Computed values

compound & space group & observed & theory & remark & V/N [Å3/atom] \\
\hline
orthorhombic iodine & - & volume = 42.63 Å³/atom (diffraction) & RPBE & it relaxed far from the starting structure & 68.6 \\
skutterudite CeRu4Sb12 & - & - & PBEsol & - & 23.3 \\
RbCuZrSe3 & Cmcm, #63 & - & revPBE+D3 & - & 24.1 \\
Pb4Ga4GeS12 & P-421c & volume = 23.43 Å³/atom (293 K, diffraction) & r²SCANh & - & 24.2 \\
Zn2PN3 & Cmc21, #36 & - & r²SCAN0 & - & 10.3 \\
CsGdCdSe3 & Cmcm, #63 & volume = 31.48 Å³/atom (153 K, diffraction) & revPBE+D3 & - & 31.1 \\
rock-salt NaCl & Fm-3m & volume = 22.19 Å³/atom (diffraction) & rev-vdW-DF2 & - & 22.2 \\
dinickel boride (Ni2B) & I4/mcm, #140 & volume = 8.82 Å³/atom (diffraction) & PBEsol & - & 8.5 \\
CeNiC2 & Amm2, #38 & - & PBE+D3 & - & 12.7 \\
cubic Laves phase LaRh2 & - & volume = 18.49 Å³/atom (diffraction) & BEEF-vdW & - & 19.4 \\
tetragonal CsAuCl3 perovskite & I4/mmm, #139 & volume = 30.49 Å³/atom (diffraction) & PBE & - & 32.9 \\
Ag2GeS3 & Cmc21, #36 & volume = 22.06 Å³/atom (diffraction) & vdW-DF3-opt2 & - & 22.2 \\
anatase (titania) & - & volume = 11.17 Å³/atom (diffraction) & PBE+D3 & - & 11.4 \\
Pb5S2I6 & C2/m, #12 & volume = 35.26 Å³/atom (diffraction) & HSE06 & - & 37.8 \\
D022 vanadium trialuminide & I4/mmm, #139 & - & PET-OMATPES (a learned potential that was trained on r²SCAN), at its own relaxed structure and not DFT's & - & 14.4 \\
zirconium tungstate (ZrW2O8) & P213, #198 & volume = 17.44 Å³/atom (diffraction) & optB86b-vdW & - & 17.9 \\